Calculated properties

| crystal | symmetry | system | method | remark | cell volume per atom [A^3/atom] | measured |
|---|---|---|---|---|---|---|
| HfO2 | Pca21 | -3% uniaxial strain along [001] | r2SCAN meta-GGA | - | 11 | unstrained HfO2 (P21/c): volume = 11.53 Å³/atom (diffraction) |
| Zr3SSe5 | No. 156 | at 2 GPa | rVV10 | - | 24 | - |
| HfNbSiN | No. 160 | - | GAM | doubtful: it relaxed to a cell whose proportions differ from the given one's by over 8% | 14 | - |
| BeHg3S4 | I-42m | +1% biaxial strain in the (001) plane | HSE06 hybrid DFT | - | 22 | - |
| Pb7Sn3 | C2/m | - | HSE06 hybrid DFT | - | 30 | - |
| KLiMgTe2 | No. 8 | - | r2SCAN meta-GGA | - | 32 | - |
| BeO | No. 136 | at 2.5 GPa | DFT (PBEsol) | - | 7 | BeO (P42/mnm) at ambient pressure: volume = 6.97 Å³/atom (diffraction) |
| Zr3S4Te2 | No. 164 | - | DFT-LDA | - | 23 | - |
| Ni2AuCu | C2/m | - | HISS | doubtful | 14 | - |
| Ga5N2As3 | No. 160 | - | r2SCAN meta-GGA | - | 18 | - |
| Zr2Ti4CuAgN2 | No. 139 | - | HSE06 hybrid DFT | - | 15 | - |
| CoGe2 | No. 64 | biaxial ε_∥ = -1.5%, (001) plane | HSE06 hybrid DFT | - | 14 | - |
| Mg5CdZn4Sn2 | No. 139 | - | r2SCAN meta-GGA | - | 20 | - |
| Y3Hg2Ga | No. 123 | - | DFT-LDA | - | 23 | - |
| ordered Ga0.2In0.8As | No. 8 | - | MACE-MPA-0 (machine-learned potential) | - | 29 | - |
| Ni2AgAl3 | No. 123 | - | PET-OMat-S (machine-learned potential) | - | 13 | - |